| formula | space group | case | experimental value | method | remark | result |
|---|---|---|---|---|---|---|
| CdIn4Sb4S | R3m | (11-20) surface, 4.5 Å film | - | r²SCAN+D3(BJ)-ATM | - | electron affinity χ 3.63 eV |
| Y2Rh3Si | P63/mmc | neutral Rh-on-Y antisite, 36-atom cell | - | DFT (r2SCAN) | - | N(E) within ~0.4 eV of E_F 0.551 states/eV per atom |
| YCuZn | P31m, trigonal | Zn-site Cd, 1 out of 9 | - | DFT (r2SCAN) | - | lattice parameter a 7.076 Å; length of lattice vector c 3.906 Å; average distance from the dopant site to its 12 nearest neighbors 3.008 Å; relative change in volume per atom 1.334 % |
| Pd₆Cu₂Ge | P6̄2m, hexagonal | - | - | vdW-DF2 | - | N(E) within ~0.4 eV of E_F 0.561 states/eV per atom |
| Ta2W5MoN8 | P1 | neutral W vacancy (site 2 of 5), 32-atom cell, from the pure elements | - | MS0 | doubtful: it includes the strain energy of another functional's geometry | formation energy E_f -2.36 eV |
| AgGaGeSe₄ | I4̄, tetragonal | Ga-site In, 1 out of 5 | undoped Ag0.5Ga0.5Ge0.5Se2 (alloy, I-42d): band gap = 2.01 eV (UV-Vis diffuse reflectance) | B3PW91 | - | computed largest E_g near the Fermi energy 2.430 eV; computed energy gap between occupied and unoccupied states 2.430 eV |
| LaFeSi₂ | P2₁/m, monoclinic | neutral Fe-on-Si antisite defect (3-fold site), 32-atom supercell, elemental reference states | - | DFT (r2SCAN) | doubtful: the cells may be in different spin or electronic states, so their differences needn't come from the stated change | formation energy E_f 1.38 eV |
| Sn₆GeO₈ | P6₃mc, hexagonal | - | - | DD-r²SCANH | - | computed largest E_g near the Fermi energy 3.334 eV; computed energy gap between occupied and unoccupied states 3.334 eV |
| BaCaPt | P4/nmm | - | - | MACE-MPA-0 (machine-learned potential) | without LO-TO splitting | highest phonon wavenumber at q = 0 (without LO–TO splitting) 220 cm^-1 |
| Rb2TcBr2I4 | C2/m | (110) surface, 12.3 Å film | - | DFT-PBEsol | - | N(E) within ~0.2 eV of E_F 1.196 states/eV per atom |
| Cs2PbO2 | P-1 | - | - | DFT-PBEsol | - | V/N 27.9 Å³/atom |
| (110)-oriented Pd₂InAl surface | P4/mmm, tetragonal | film thickness 4.3 Å | - | HISS | doubtful | vacuum work function 4.56 eV |